First-principles data

With PET-OMat-S (machine-learned potential), we obtain for NaHg in Cmcm (at 3 GPa) a volume of 23 Å³/atom. Experimentally, NaHg (Cmcm) at ambient pressure has a volume of 25.26 Å³/atom (diffraction).
With PBEsol, we obtain for Al1 Au1 Cu1 In1 Te4 in I-4 (-1.6% biaxial strain in the (110) plane) a volume of 29 Å³/atom.
With MACE-MPA-0 (machine-learned potential), we obtain for Y4SnSbS2 in P2/m a volume of 26 Å³/atom.
With PBEsol, we obtain for N3 O1 Ta1 Y2 in Immm (at 10 GPa) a volume of 13 Å³/atom.
Calculations on CsKTeSe in P3m1 with HSE06 yield a volume of 45 Å³/atom.
With BLYP, we obtain for La1 Se1 Te1 Tl1 in R3m a volume of 38 Å³/atom.
Calculations on normal spinel magnesium aluminum oxide (-1.5% biaxial strain in the (110) plane) with rigid-ion Morse (force field) yield a volume of 9 Å³/atom. When unstrained MgAl2O4 (Fd-3m) is measured, the volume is 9.42 Å³/atom (diffraction).
With HSE12s, we obtain for ordered Cu<sub>2</sub>Si<sub>0.5</sub>Ge<sub>0.5</sub>Te<sub>3</sub> in Cm a volume of 27 Å³/atom.
Calculations on Pt2 Sc1 Zn1 in Fm-3m with PBEsol yield a volume of 16 Å³/atom.
Calculations on ilmenite CdSnO3 in R-3 (-2.4% uniaxial strain along [1-100]) with r2SCAN+D3(BJ)-ATM yield a volume of 13 Å³/atom.
With PET-MAD-S 1.6 (machine-learned potential), we obtain for lead polonide (PbPo) in F-43m a volume of 50 Å³/atom. Experiment gives PbPo (Fm-3m) a volume of 35.77 Å³/atom (diffraction).
With r2SCAN, we obtain for Au2 Ba1 Mg2 in I4/mmm (+1.5% uniaxial strain along [001]) a volume of 25 Å³/atom.
Calculations on C1 Si5 Sn4 in R3m (-0.5% biaxial strain in the (11-20) plane) with r2SCAN yield a volume of 23 Å³/atom.
Calculations on SnIBr2 in C2/m (-3% biaxial strain in the (001) plane) with r2SCAN+D3(BJ) yield a volume of 41 Å³/atom.
With SevenNet-l3i5 (machine-learned potential), we obtain for Ag2 La1 Y3 in P4/mmm (+3.6% uniaxial strain along [110]) a volume of 28 Å³/atom.
Calculations on carbon disulphide (CS<sub>2</sub>) in P4<sub>2</sub>/mnm (+0.75% biaxial strain in the (001) plane) with r2SCAN+D3(BJ) yield a volume of 27 Å³/atom.
Calculations on copper(I) nitride (Cu<sub>3</sub>N) in Pm-3m with LDA yield a volume of 13 Å³/atom. Measurements on Cu3N (Pm-3m) find a volume of 13.87 Å³/atom (diffraction).
With SevenNet-l3i5 (machine-learned potential), we obtain for As1 Bi1 O5 Zn1 in P-1 a volume of 14 Å³/atom.
With r2SCAN, we obtain for ordered Cs<sub>0.5</sub>Rb<sub>0.5</sub>HgSb<sub>0.5</sub>P<sub>0.5</sub> in P-3m1 a volume of 35 Å³/atom.
Calculations on lithium ytterbium sulfide (LiYbS<sub>2</sub>) in R-3m with r2SCAN yield a volume of 19 Å³/atom.
Calculations on RuO2 in P42/mnm (+0.5% biaxial strain in the (110) plane) with r2SCAN yield a volume of 11 Å³/atom. In experiments on unstrained RuO2 (P42/mnm), the volume is 10.45 Å³/atom (diffraction).
With HSE06+D3, we obtain for B2S2O9 in C2 a volume of 11 Å³/atom.
Calculations on cesium magnesium fluoride (CsMgF<sub>3</sub>) in Pm-3m (started as I4/mcm) with r2SCAN yield a volume of 15 Å³/atom.
With LDA, we obtain for CeCoSb2 in P4/nmm (spins parallel) a volume of 21 Å³/atom.
With MACE-MPA-0 (machine-learned potential), we obtain for AlB2-type chromium diboride (-1% biaxial strain in the (0001) plane) a volume of 7 Å³/atom. In experiments on unstrained CrB2 (P6/mmm), the volume is 7.82 Å³/atom (diffraction).
Calculations on Ag1 Cl2 F4 Fr1 Sn1 in C2 with r2SCAN+rVV10 yield a volume of 25 Å³/atom.
Calculations on TiSn2NbTe8 in P3m1 with rVV10 yield a volume of 31 Å³/atom.
Calculations on scheelite-type yttrium orthovanadate (-4.5% uniaxial strain along [001]) with HSE06 yield a volume of 12 Å³/atom. Measurements on unstrained YVO4 (I41/amd) find a volume of 13.28 Å³/atom (diffraction).
Calculations on Al1 B2 Ga2 P5 in R3m (+2% uniaxial strain along [0001]) with PBEsol yield a volume of 17 Å³/atom.
With SevenNet-l3i5 (machine-learned potential), we obtain for Ni2 Si2 Zr1 in I4/mmm a volume of 14 Å³/atom. Measurements on it find a volume of 13.61 Å³/atom (diffraction).
Calculations on F3 I1 K2 Pd1 in Amm2 with r2SCAN yield a volume of 21 Å³/atom.
With r2SCAN, we obtain for ordered Mg<sub>0.5</sub>Zn<sub>0.5</sub>S in P1 (Cm order) a volume of 21 Å³/atom.